Calculated properties

Q: What does SevenNet-0 (machine-learned potential) give for TaV3N4 (Pmm2)?
A: The V/N is 9.5 Å3/atom.

Task: estimate the DFT-PBE result for half-Heusler PtTiGe (+1% equibiaxial strain in (111), other strain components zero).
Answer: computed E_g (direct) 1.685 eV

Task: estimate the DFT (LDA) result for Cd2Zn2TeSe3 (Fmm2).
Answer: V/N 25.9 Å3/atom

Task: estimate the DFT (LDA) result for HfTeSe (P3m1).
Answer: DOS within ~0.2 eV of E_F 0.250 states/eV per atom and average Fermi velocity 4.691 10⁵ m/s

Q: What does PBE+U give for hexagonal AlCrCd4O7 (P63/mmc)?
A: The length of lattice vector a is 3.388 Å and the c lattice constant is 36.42 Å.

Q: What does DFT-PBE give for trigonal Zn2MgO3 (P3m1) (at p = 16 GPa)?
A: The computed energy gap is 1.58 eV.
Measurements on Zn2MgO3 (alloy, P63mc) find a band gap of 3.99 eV (film, optical transmission).

Task: estimate the HSE03 result for a two-dimensional crystal of ZrW2S3Se3.
Answer: computed energy gap 0.62 eV

Task: estimate the GFN1-xTB (tight binding) result for CuAu-ordered AlGaAs2 (P-4m2) (-1% uniaxial strain along [100]).
Answer: E_strain 0.576 meV per atom and uniaxial stress σ (positive in tension) -0.825 GPa

Q: What does DFT-PBEsol give for monoclinic InBAlN3 (P21) (-3.6% uniaxial strain parallel to [010])?
A: The V/N is 9.7 Å3/atom.

Q: What does DFT-PBE give for tetragonal Cr2Nb2CN (P4mm) (-3% uniaxial strain parallel to [100])?
A: The DOS within ~0.2 eV of E_F is 0.392 states/eV per atom, the E_strain is 14.66 meV per atom and the uniaxial stress σ (positive in tension) is -14.10 GPa.

Task: estimate the MACE-MPA-0 (machine-learned potential) result for monoclinic NiTiZr2Si4 (Pm) (-4.5% equibiaxial strain in (100), other strain components zero).
Answer: E_strain 71.72 meV per atom and average in-plane stress (σ_xx + σ_yy)/2 (tensile > 0) -18.78 GPa

Task: estimate the DFT-PBEsol result for tetragonal In6ScLa (P4/mmm) (+3.6% equibiaxial strain in (001), other strain components zero) (remark: doubtful).
Answer: DOS within ~0.2 eV of E_F 0.522 states/eV per atom and E_strain 25.99 meV per atom